DFT results

Formula; Symmetry; System; Method; Remark; Result; measured
Sr3Ir4Ga4; I-42m, #121; -; optB88-vdW; -; electronic density of states near the Fermi level (within about 0.4 eV) 0.559 states/eV per atom; -
Hf6AlAs2; P-62m, #189; (10-10)-oriented surface, 18.8 Å film; rev-vdW-DF2; doubtful: it includes the strain energy of another functional's geometry; E_surf 1.95 J/m^2; -
Fr2NaTlCl6; Fm-3m, #225; Br_Cl, 16.7% Br; HSE; -; "theoretical largest Eg near the Fermi energy 2.781 eV; theoretical E_LUMO − E_HOMO 2.781 eV"; -
LaCrS3; Pnma; -; HSE; -; highest spin moment of any atom 2.971 μB; -
Ta2NbAl2; P4/mbm, #127; -; PET-MAD-S 1.6 (machine-learned potential); -; bulk modulus B0 164 GPa; -
HfPd4Zn5; P4/mmm; (101) surface, 6.0 Å film; HSE; -; workfunction 4.18 eV; -
FeCoP4; P2/m, #10; -; HISS; -; "electronic density of states near the Fermi level (within about 0.4 eV) 0.070 states/eV per atom; electron spin polarization in an energy window around EF 49.36 %; highest spin moment of any atom 0.725 μB"; -
ilmenite-type magnesium metagermanate; -; As_Ge, 1 in 8; HSE; -; "theoretical largest Eg near the Fermi energy 3.401 eV; theoretical E_LUMO − E_HOMO 1.250 eV; total spin magnetic moment of the cell 1 μB; highest spin moment of any atom 0.259 μB"; undoped MgGeO3 (Pbca): optical gap 5.68 eV (polycrystal, 295 K, diffuse reflectance)